DFT results

[DFT-HSE06] TiAuGa2 in #123: density of states within about 0.4 eV of the Fermi level = 0.386 states/eV per atom, highest zone-centre vibration of the computed cell = 258.1 cm⁻¹
[DFT-HSE06] Cu3S2 in R32: density of states within about 0.4 eV of the Fermi level = 0.584 states/eV per atom
[DFT (LDA)] AlB2-type MgB2 in P6/mmm: density of states within about 0.4 eV of the Fermi level = 0.226 states/eV per atom, shear modulus (Hill average) = 127.4 GPa, Young's modulus (Hill average) = 302.4 GPa, elastic constant C11 = 447.1 GPa, elastic constant C12 = 64.31 GPa, elastic constant C13 = 49.37 GPa; vs experiment: shear modulus = 115.3 GPa (ceramic, resonant ultrasound spectroscopy), Young's modulus = 272.5 GPa (ceramic, resonant ultrasound spectroscopy)
[DFT-PBEsol] LaCoSi3 in Fmm2 (remark: doubtful: it relaxed to a cell whose proportions differ from the given one's by over 8%): density of states within about 0.4 eV of the Fermi level = 0.363 states/eV per atom, highest zone-centre vibration of the computed cell = 380.9 cm⁻¹
[MS-PBEl] Hf2C in #227: density of states within about 0.4 eV of the Fermi level = 0.363 states/eV per atom
[DFT (LDA)] SrMnIrAs2 in #22: density of states within about 0.4 eV of the Fermi level = 0.596 states/eV per atom, largest spin moment on one atom = 2.086 μB
[DFT-r2SCAN] CaAg2Sn2 in #69: density of states within about 0.4 eV of the Fermi level = 0.352 states/eV per atom, highest zone-centre vibration of the computed cell = 197.5 cm⁻¹
[AM05] half-Heusler MnRhSb: density of states within about 0.4 eV of the Fermi level = 0.665 states/eV per atom, spin polarisation near the Fermi level = 11.76 %, largest spin moment on one atom = 3.535 μB